DFT results

Q: What does HSE06 give for SrCaSc2P2O2 (Pm)?
A: The calculated bandgap is 2.37 eV.

Task: estimate the r2SCAN result for K2LaYTe4 (P2/m).
Answer: density 4.516 g/cm³, ⟨dNN⟩ 3.245 Å, length of lattice vector a 7.979 Å, b-axis lattice constant 4.604 Å, unit-cell edge length c 8.593 Å and conventional-cell β 108.0 °

Task: estimate the PBEsol result for AlGaN2 (P-4m2) (3 + 3 superlattice).
Answer: isotropic average of the lattice thermal conductivity tensor at room temperature 93.50 W/mK, lattice thermal conductivity κ⊥ (normal to c) at room temperature 115.4 W/mK, κL along the c axis at room temperature 49.73 W/mK and Tr(κL)/3 at room temperature with zero isotopic mass variance 101.5 W/mK

Task: estimate the B3PW91 result for wurtzite CdS (P63mc).
Answer: calculated Eg^dir 2.315 eV
Measurements on it find a band gap of 2.42 eV.

Q: What does r2SCAN give for RbAsF4 (C2)?
A: The average volume per atom is 18.6 Å³ per atom.

Q: What does HSE06 give for NbAg4 (I4/m) ((001) plane strained biaxially by -2%)?
A: The average volume per atom is 17.2 Å³ per atom.

Task: estimate the PBEsol result for AgRhS2 (R3m).
Answer: wavenumber of the lowest-lying optical phonon at the Brillouin zone centre (negative if imaginary) 27.74 cm-1

Q: What does LDA give for V6SnSb (Pm-3)?
A: The electronic density of states near the Fermi level (within about 0.2 eV) is 1.237 states/eV per atom.

Q: What does PBEsol give for BAlIn2N3P (Amm2)?
A: The average volume per atom is 13.2 Å³ per atom.

Task: estimate the r2SCAN result for Sr2CdBi2 (Cmc21) (in the unit cell of Sr2CdSb2).
Answer: calculated bandgap 0.49 eV

Q: What does PBEsol give for BeZn3S4 (R3m)?
A: The average volume per atom is 17.9 Å³ per atom.

Q: What does AM05 give for SnPb4Ge5 (R3m) (remark: doubtful: it includes the strain energy of another functional's geometry)?
A: The formation energy is 0.24 eV per atom.